First-principles data

HSE predicts that CuRh2 (I4/mmm) has a mean atomic volume of 13.2 Å³ per atom.
PET-MAD-S 1.6 (machine-learned potential) gives MgHgTeSe (Cm) a mean atomic volume of 31.0 Å³ per atom.
GGA-PBEsol predicts that trigonal WMnBaO₆ (P312, no. 149) (-1% [11-20] uniaxial strain) has a mean atomic volume of 14.1 Å³ per atom.
r²SCAN predicts that alpha-NaFeO2-type SrHfN2 (R-3m) has a mean atomic volume of 14.2 Å³ per atom.
SCAN gives C40 vanadium disilicide ((11-20) in-plane biaxial strain of +1%) a mean atomic volume of 12.7 Å³ per atom. Experimentally, unstrained VSi2 (P6422) has a volume of 12.82 Å³/atom (diffraction).
r²SCAN gives orthorhombic ordered Hg₀.₇₅Zn₀.₂₅S₀.₅Te₀.₅ (Pmm2, no. 25) ((001) in-plane biaxial strain of -1.2%) a mean atomic volume of 28.5 Å³ per atom.
r²SCAN predicts that orthorhombic Al₂GaP₂N (Imm2, no. 44) has a mean atomic volume of 16.8 Å³ per atom.
r²SCAN predicts that GaSb (P42/mnm) has a mean atomic volume of 30.5 Å³ per atom.
optB88-vdW predicts that orthorhombic ordered Ta₀.₅Nb₀.₅N (Amm2, no. 38) (remark: doubtful: the pseudopotential, basis or grid may have caused an error) has a mean atomic volume of 10.9 Å³ per atom.
r²SCAN gives argutite (germanium oxide) a mean atomic volume of 9.3 Å³ per atom. Experimentally, it has a volume of 9.20 Å³/atom (diffraction).
rVV10 gives rhombohedral LaH₂Br (R-3m, no. 166) a mean atomic volume of 18.8 Å³ per atom.
GGA-PBEsol predicts that monoclinic InHg₂AgSe₂S₂ (Cm, no. 8) has a mean atomic volume of 26.2 Å³ per atom.
r²SCAN gives Rh3Al5 (Fmm2) a mean atomic volume of 14.2 Å³ per atom.
SevenNet-0 (machine-learned potential) predicts that tetragonal GaZn₂CaSi (I-4m2, no. 119) has a mean atomic volume of 19.1 Å³ per atom.
r2SCAN+D3(BJ)-ATM predicts that tetragonal ordered Cs₁.₅K₀.₅PtH₂ (P-4m2, no. 115) has a mean atomic volume of 28.2 Å³ per atom.
r2SCAN+SOC gives rhombohedral Ta₂MgC (R-3m, no. 166) a mean atomic volume of 15.7 Å³ per atom.